Calculations on MgZn4O5 (R3m) with rigid-ion Morse (force field) yield a polycrystalline shear modulus in the Voigt-Reuss-Hill approximation of 36.22 GPa, a Young's modulus (Voigt–Reuss–Hill average) of 100.3 GPa, a stiffness matrix element C11 of 216.4 GPa, a stiffness matrix element C12 of 118.1 GPa, a stiffness matrix element C13 of 100.4 GPa and a stiffness matrix element C33 of 233.7 GPa.
With GGA-PBEsol, we obtain for Ba10N5ClBr4 (R-3m, #166) a mean atomic volume of 28.4 Å³/atom.
Calculations on InScN2 (P4/mmm, #123) with LAK yield a calculated energy band gap of 1.25 eV.
Calculations on SrAu2Se4 (I41/a) with HSE06@PBE yield a calculated direct band gap of 0.951 eV.
With PET-MAD-S 1.6 (machine-learned potential), we obtain for TlIn (Fd-3m, #227) an energy per atom referenced to the R-3m atomic arrangement of 1.107 meV/atom.
Calculations on famatinite Cu3SbS4 (I-42m, #121) ((100) biaxial strain, ε = +3%) with AM05 yield a mean atomic volume of 19.5 Å³/atom. In the lab, unstrained Cu3SbS4 (I-42m) shows a volume of 19.55 Å³/atom (diffraction).
With PBE+D3(BJ), we obtain for ScAsSe2Te2 (P-6m2, #187) a mean atomic volume of 24.9 Å³/atom.
Calculations on NaYF4 (R-3m) with GGA-PBEsol (remark: doubtful) yield a hole effective mass (harmonic mean over directions) of 2.132 m_e.